First-principles data

Compound & Space group & Theory & Result & experimental value \\
\hline
Al$_{2}$CuPt & P4/mmm, #123 & DFT (PBEsol) & Debye temperature from elastic wave velocities 320.8 K & - \\
Al$_{2}$CoCu & P4/mmm, #123 & DFT (LDA) & Debye temperature from elastic wave velocities 527.9 K & - \\
wurtzite indium phosphide & P6$_{3}$mc, #186 & PW91 & Debye temperature from elastic wave velocities 290.5 K & InP (zincblende, F-43m): Debye temperature 321 K (300 K) \\
lithium indium diselenide (LiInSe$_{2}$) & P$\bar{4}$m2, #115 & optB88-vdW & Debye temperature from elastic wave velocities 204.7 K & LiInSe2 (Pna21): Debye temperature 265 K (calorimetric, adiabatic microcalorimetry from 2 K) \\
SnSi3 & P-4m2 & vdW-DF-cx & Debye temperature from elastic wave velocities 406.0 K & - \\
Al$_{3}$As$_{2}$Sb & P3m1, #156 & DFT (PBEsol) & Debye temperature from elastic wave velocities 338.3 K; harmonic mean of the directional hole effective masses 0.228 mₑ & - \\
ordered Ga$_{0.25}$In$_{0.75}$As$_{0.75}$Sb$_{0.25}$ & Pmm2, #25 & MACE-MPA-0 (machine-learned potential) & Debye temperature from elastic wave velocities 213.1 K & - \\
fcc tin & - & SevenNet-0 (machine-learned potential) & Debye temperature from elastic wave velocities 83.18 K & Sn (I41/amd): Debye temperature 196 K (calorimetric) \\
GeSi9 & Cm & Tersoff (force field) & Debye temperature from elastic wave velocities 540.0 K & - \\
AlAs$_{2}$B & P$\bar{4}$m2, #115 & PBE+D3(BJ) & Debye temperature from elastic wave velocities 483.2 K & - \\
modderite (cobalt arsenide) & - & DFT (PBEsol) & Debye temperature from elastic wave velocities 455.7 K & Debye temperature 397 K (orthorhombic MnP-type, single crystal, calorimetric, heat capacity) \\
AsBiLi$_{6}$ & P4/mmm, #123 & DFT (PBEsol) & Debye temperature from elastic wave velocities 335.2 K & - \\
purple plague (AuAl$_{2}$) & - & DFT (PBEsol) & Debye temperature from elastic wave velocities 296.1 K & Debye temperature 192 K (from 197Au recoil-free fraction, Mössbauer recoil-free fraction) \\
cubic barium zirconate & Pm$\bar{3}$m, #221 & DFT (r2SCAN) & Debye temperature from elastic wave velocities 543.1 K & Debye temperature 544 K (from elastic constants, ultrasonic pulse echo) \\
C$_{2}$NbSi & P$\bar{4}$m2, #115 & DFT (PBE) & Debye temperature from elastic wave velocities 452.6 K & - \\
Ni & Fm-3m & DFT (PBE) & Debye temperature from elastic wave velocities 493.2 K & Debye temperature 390 K (bulk value) \\
Y2Ge2O7 & C2/m & DFT (PBEsol) & Debye temperature from elastic wave velocities 439.0 K & - \\
ordered chalcopyrite zinc tin phosphide & - & DFT (PBE) & Debye temperature from elastic wave velocities 344.9 K & Debye temperature 352 K (chalcopyrite) \\
omega-phase zirconium & - & DFT (PBE) & Debye temperature from elastic wave velocities 305.1 K & Debye temperature 306.1 K (polycrystal, from elastic constants, from ultrasonic speeds at about 7-11 GPa) \\
SrPbTi2O6 & Cmcm & MACE-MPA-0 (machine-learned potential) & Debye temperature from elastic wave velocities 522.2 K & - \\
wurtzite gallium nitride & P6$_{3}$mc, #186 & DFT (PBEsol) & Debye temperature from elastic wave velocities 616.2 K & Debye temperature 600 K (wurtzite) \\
cesium aluminum hydride (CsAlH$_{4}$) & Pnma, #62 & PET-MAD-S 1.6 (machine-learned potential) & Debye temperature from elastic wave velocities 171.2 K & - \\
löllingite (iron diarsenide) & - & DFT (PBE) & Debye temperature from elastic wave velocities 514.6 K & Debye temperature 510 K (single crystal, calorimetric, specific heat) \\
PbTaAsO6 & P312 & DFT (r2SCAN) & Debye temperature from elastic wave velocities 357.0 K & - \\
Al$_{4}$As$_{2}$In$_{3}$P$_{5}$ & Cm, #8 & PET-MAD-S 1.6+D3(BJ) (machine-learned potential) & Debye temperature from elastic wave velocities 362.4 K & - \\
ordered Si$_{0.5}$Ge$_{0.5}$ & Pmm2, #25 & Tersoff (force field) & Debye temperature from elastic wave velocities 448.7 K & - \\
AsIn$_{3}$P$_{2}$ & C222, #21 & PET-MAD-S 1.6 (machine-learned potential) & Debye temperature from elastic wave velocities 262.0 K & - \\
ordered In$_{0.25}$Ga$_{0.75}$Sb$_{0.75}$As$_{0.25}$ & Cm, #8 & PET-OMat-S (machine-learned potential) & Debye temperature from elastic wave velocities 236.2 K & - \\
AlGa$_{4}$InN$_{6}$ & Cm, #8 & MACE-MPA-0 (machine-learned potential) & Debye temperature from elastic wave velocities 580.4 K & - \\
ordered Ga$_{0.25}$Al$_{0.75}$As & Pmm2, #25 & SevenNet-0 (machine-learned potential) & Debye temperature from elastic wave velocities 330.8 K & - \\
As$_{2}$Ga$_{3}$P & P3m1, #156 & DFT (PBEsol) & Debye temperature from elastic wave velocities 362.2 K & - \\
ordered InP$_{0.25}$As$_{0.75}$ & Pc, #7 & MACE-MPA-0 (machine-learned potential) & Debye temperature from elastic wave velocities 228.4 K & - \\